DFT results

SevenNet-l3i5 (machine-learned potential) run on PbRuO3Se (Amm2) (remark: doubtful: it relaxed to a cell whose proportions differ from the given one's by over 8%; without LO-TO splitting) finished: maximum zone-center phonon frequency (no LO-TO splitting) = 514 cm-1
PBE run on fcc titanium (remark: doubtful: it includes the strain energy of another functional's geometry) finished: E − E(P6/mmm) = 63.35 meV atom⁻¹
optB86b-vdW run on HfGeSi2O8 (Pm), (010)-plane biaxial strain: +3% finished: CBM effective mass = 0.56 m_0
optB88-vdW run on cubic strontium titanate (Pm-3m), uniaxially strained by +2.25% along [111], zero transverse strain finished: E(ε) − E(0) = 6.384 meV atom⁻¹, longitudinal stress in uniaxial tension (+) or compression (−) = 7.388 GPa
HSE06 run on CoPtF4 (Cmmm) (remark: doubtful: the run may have ended in a false, metastable or unconverged electronic or spin state) finished: maximum site-projected spin moment = 2.761 Bohr magnetons
PBEsol run on Pb3Cd2S4Se (R3m) finished: CBM effective mass = 0.16 m_0
SevenNet-l3i5 (machine-learned potential) run on ordered Ta0.5Nb0.5Sb (Imm2) (remark: doubtful: it relaxed to a cell whose proportions differ from the given one's by over 8%) finished: bulk modulus K = 126 GPa
CHGNet 0.3.0 (machine-learned potential) run on Na4CaCS (P-6m2), +4.5% shear strain between [11-20] and [0001] (remark: doubtful: it relaxed to a cell whose proportions differ from the given one's by over 8%) finished: E(ε) − E(0) = 1.860 meV atom⁻¹, shear component of the stress tensor = 0.541 GPa
PBE run on ordered In0.75Ga0.25Te, atomically thin sheet, +1.5% in-plane biaxial strain finished: mean nearest-neighbor separation = 2.771 Å, thickness t measured between outermost atomic centres = 5.494 Å, minimum distance from In to its nearest neighbors = 2.664 Å, longest center-to-vertex distance in the In coordination polyhedron = 2.914 Å
r2SCAN run on Cd3Ge (Fm-3m) (remark: doubtful) finished: density of states within about 0.2 eV of the Fermi energy = 0.273 states/eV per atom, mean Fermi velocity ⟨v_F⟩ = 9.179 10⁵ m/s
PBEsol run on TiGe2TaO6 (P4/mmm) finished: formation energy from the elements = -2.0 eV/atom
r2SCAN run on Ta3VN4O4 (Cm), +1.5% axial strain in the [010] direction finished: E(ε) − E(0) = 2.430 meV atom⁻¹, longitudinal stress in uniaxial tension (+) or compression (−) = 4.211 GPa
MS2 run on TiSnS3Se (P3m1) (remark: doubtful: the gap is so narrow that the bands may be inverted) finished: CBM effective mass = 0.70 m_0
PW91 run on epsilon-zirconium dihydride, at 4 gigapascals finished: density of states within about 0.2 eV of the Fermi energy = 0.202 states/eV per atom
PBEsol run on GaScO3 (C2/m) (remark: doubtful) finished: orientationally averaged effective hole mass (harmonic average) = 2.005 m_0
HSE06@PBE run on BiAsSe2Te, sheet (remark: doubtful) finished: EA = 4.7 eV
PBEsol run on Sc4Te (P-42_1c) finished: density of states within about 0.2 eV of the Fermi energy = 0.991 states/eV per atom
r2SCAN run on CsCl-type IrAl, at 4 gigapascals (remark: doubtful) finished: density of states within about 0.2 eV of the Fermi energy = 0.198 states/eV per atom
PBEsol run on MnFeCo3Ni3 (P-4m2), -1% biaxial strain in the (001) plane finished: magnetic moment per atom = 1.4 μB/atom
PBEsol run on orthorhombic chromium monoboride, -2% axial strain in the [010] direction finished: cell volume per atom = 8 Å³/atom; vs experiment: unstrained CrB (Cmcm): volume = 8.50 Å³/atom (diffraction)
LAK run on Al2AsP (F-43m) finished: orientationally averaged effective hole mass (harmonic average) = 0.329 m_0
LDA run on GeSi2O6 (C222) finished: calculated min. direct gap = 5.299 eV
LDA run on rock-salt VH (Fm-3m) finished: cell volume per atom = 7 Å³/atom
r2SCAN run on FeNi3B4 (Pm), [010], [001] shear strain component = +5.4% (remark: doubtful: it includes the strain energy of another functional's geometry) finished: E(ε) − E(0) = 11.86 meV atom⁻¹
CHGNet 0.3.0 (machine-learned potential) run on RuIr2VO8 (Cmm2) finished: lowest optical-branch frequency at the BZ center (negative for an imaginary mode) = -28.82 cm-1
PBE run on RuMo (P3m1), constrained to the RuNi lattice finished: density of states within about 0.2 eV of the Fermi energy = 0.880 states/eV per atom, Drude plasma energy ħω_p averaged over directions = 7.251 eV, intraband plasma frequency ω_p (E ∥ ab) = 7.862 eV, unscreened plasma frequency along c = 5.841 eV, product of resistivity and electron mean free path, averaged over directions = 5.516 10⁻¹⁶ Ω m², ρ_0λ within the basal plane = 4.635 10⁻¹⁶ Ω m²
PBEsol run on NbTi (Pm-3m), constrained to the NbRu lattice finished: calculated bandgap energy = 0.0 eV
PBE run on ScAlBN3 (P3m1) finished: cell volume per atom = 10 Å³/atom
PET-OMAD-S+D3(BJ) (machine-learned potential) run on WMoS4 (Cm), -1.2% biaxial strain in the (100) plane finished: cell volume per atom = 16 Å³/atom
PBEsol run on NiAs-type nickel bismuthide (P6_3/mmc) (remark: without LO-TO splitting) finished: maximum zone-center phonon frequency (no LO-TO splitting) = 222 cm-1
PBE run on Hf3SnO8 (Pmm2) finished: cell volume per atom = 11 Å³/atom
PBE run on MgZrOs2C4 (P4mm), (110)-plane biaxial strain: +1% finished: strain perpendicular to the (110) plane = -1.011 %